Rb2CuCr4O14·2H2O (P-1): calculated and measured properties

Volume. Experiment gives 14.11 Å³/atom (diffraction). Calculations give 14.11 Å³/atom with r2SCAN+U and 14.07 Å³/atom with DFT (r2SCAN).